Simulation summary

r²SCAN+D3(BJ) predicts that WZ indium monophosphide has a calculated band gap of 1.2 eV. As measured, InP (P63mc) has a band gap of 1.42 eV (nanostructure, 300 K, photoluminescence). DFT-LDA predicts that Hf₂VPtSi₄ (Pm, No. 6) has a calculated band gap of 0.0 eV. PBEsol+D3 predicts that otavite (CdCO3) (R-3c) has a volume of 11 Å³/atom. Measurements on it find a volume of 11.39 Å³/atom (diffraction). DFT (PBE) predicts that CoAuCu2Sn4 (P3m1) (-3% uniaxial strain along [11-20], other dimensions held) has a mean distance to the nearest neighbour of 2.612 Å, a shortest distance from Co to its first shell of neighbours of 2.525 Å and a longest distance from Co to its first shell of neighbours of 2.706 Å. DFT (PBEsol) predicts that Na₃LiZn₂S₄ (Imm2, No. 44) (under 10 GPa) has a mean electron effective mass of 0.26 m_e. DFT (PBEsol) gives aluminium antimonide (AlSb) (Cmcm, No. 63) a density of 5.373 g/cm³, a mean distance to the nearest neighbour of 2.804 Å, a lattice constant a of 5.609 Å, a lattice constant b of 6.316 Å, a lattice constant c of 5.189 Å and a shortest distance from Al to another atom of 2.804 Å. Experimentally, AlSb (zincblende, F-43m) has a density of 4.25 g/cm³. DFT-LDA predicts that MgSnO₂ (P4mm, No. 99) (remark: doubtful: it includes the strain energy of another functional's geometry) has a formation energy of -1.9 eV/atom. r2SCAN meta-GGA gives HfZrNbN₃ (Imm2, No. 44) (biaxially strained by +1.6% in the (001) plane, cell otherwise fixed) a density of states within about 0.2 eV of the Fermi level of 0.332 states/eV per atom. HSE06 hybrid DFT gives a sheet of PbCl2 (+3% biaxial strain in its plane) an electron affinity of 3.9 eV. DFT (PBE) predicts that Pb₂SeCTe₅ (P3m1, No. 156) (remark: doubtful: it includes the strain energy of another functional's geometry) has a formation energy of 0.4 eV/atom. DFT-LDA predicts that Ga₂NP (P-6m2, No. 187) (remark: doubtful: it relaxed to a cell whose proportions differ from the given one's by over 8%) has a density of states within about 0.2 eV of the Fermi level of 0.057 states/eV per atom. PBE+D3(BJ) gives La₄S₃Te₃ (R3m, No. 160) a density of 5.307 g/cm³, a mean distance to the nearest neighbour of 3.008 Å, a lattice constant a of 4.411 Å, a lattice constant c of 57.64 Å and a mean distance from the La site to its 6 nearest neighbours of 3.044 Å. rev-vdW-DF2 predicts that Mo₂SeTe₃ (P3m1, No. 156) (uniaxial strain ε = +1.6% along [0001]) has a lattice constant a of 3.472 Å, a lattice constant c of 14.01 Å, a density of 7.420 g/cm³, a mean distance to the nearest neighbour of 2.673 Å, a shortest distance from Se to its first shell of neighbours of 2.569 Å and a longest distance from Se to its first shell of neighbours of 2.569 Å. TPSS gives GeSi3 (P3m1) (at 1 GPa) a calculated smallest direct gap of 0.830 eV. SevenNet-0 (machine-learned potential) gives Mo₆PtAl (Pm-3, No. 200) (uniaxial strain ε = +2% along [001]) an energy relative to the unstrained cell of 6.995 meV/atom and a uniaxial stress, positive in tension of 7.085 GPa. LAK predicts that MgZn₃S₄ (Pm, No. 6) has a hole mass (harmonic mean over directions) of 0.554 m_e. PET-OMAD-S (machine-learned potential) predicts that Ag₂SbPS₄ (C2/m, No. 12) has a bulk modulus of 82 GPa. AM05 gives Nb₂TiTaO₈ (Pmmm, No. 47) (remark: doubtful: it includes the strain energy of another functional's geometry) a formation energy of -2.6 eV/atom. DFT (PBE) gives HfTiO4 (Pmn21) (+0.75% biaxial strain in the (001) plane) a volume of 19 Å³/atom. GFN1-xTB (tight binding) gives Ga₃AlAs₄ (P3m1, No. 156) (uniaxial strain ∥ [0001]: +1.5%, transverse dimensions constant) an energy relative to the unstrained cell of 1.852 meV/atom and a uniaxial stress, positive in tension of 1.658 GPa. DFT (PBEsol) predicts that CuAu-ordered GaAlAs2 (P-4m2) (+2% biaxial strain in the (001) plane, other dimensions held) (remark: without LO-TO splitting) has a highest zone-center phonon frequency of 350 cm-1. DFT (PBE) gives MoW₃S₈ (Pmm2, No. 25) a calculated band gap of 0.8 eV. As measured, Mo0.25W0.75S2 (alloy, P63/mmc) has a band gap of 2.27 eV (1 layer, 300 K, scanning tunnelling spectroscopy). HSE06 hybrid DFT gives InAlN₂ (P3m1, No. 156) (ordered, space group P3m1, 50% unlike pairs) (remark: doubtful: it includes the strain energy of another functional's geometry) an energy relative to the P3m1 order with 25% unlike pairs of -0.477 meV/atom. DFT-LDA gives ZnSiN2 (P-6m2) a density of states within about 0.2 eV of the Fermi level of 0.379 states/eV per atom. HSE06 hybrid DFT predicts that an ultrathin sheet of GST-124 (GeSb₂Te₄) (remark: doubtful: the step to a band edge, which was taken from another method's bands, may not hold here) has an ionization energy of 4.8 eV. DFT (PBE) predicts that CuAu-ordered Ga₂AsSb (P-4m2, No. 115) (uniaxial strain ε = +3% along [001]) has a volume of 27 Å³/atom. DFT (PBE) gives ceric oxide (CeO₂) (P4₂/mnm, No. 136) (remark: without LO-TO splitting) a highest zone-center phonon frequency of 617 cm-1. Experiment gives CeO2 (fluorite, Fm-3m) a highest zone-centre phonon of 465 cm⁻¹. SevenNet-0 (machine-learned potential) predicts that ThIr₂Si₂ (P4/nmm, No. 129) (biaxially strained by +3% in the (001) plane, cell otherwise fixed) has an energy relative to the unstrained cell of 32.01 meV/atom and a mean in-plane stress, positive in tension of 8.738 GPa. SevenNet-l3i5 (machine-learned potential) gives Mg3ZnF8 (Immm) a bulk modulus of 90 GPa. DFT-LDA gives CdZnSeTe (R3m, No. 160) a lowest optical phonon at the zone centre (negative if imaginary) of 38.93 cm⁻¹. MACE-MPA-0 (machine-learned potential) gives FePtPdNi (Pmmm, No. 47) a shear modulus (Hill average) of 83.24 GPa and a Young's modulus (Hill average) of 218.4 GPa. DFT (PBEsol) predicts that Ti₂NbVO₈ (Cm, No. 8) (biaxially strained by -1% in the (001) plane) has a largest spin moment on one atom of 1.306 μB, an energy relative to the unstrained cell of 2.843 meV/atom and a mean in-plane stress, positive in tension of -3.406 GPa.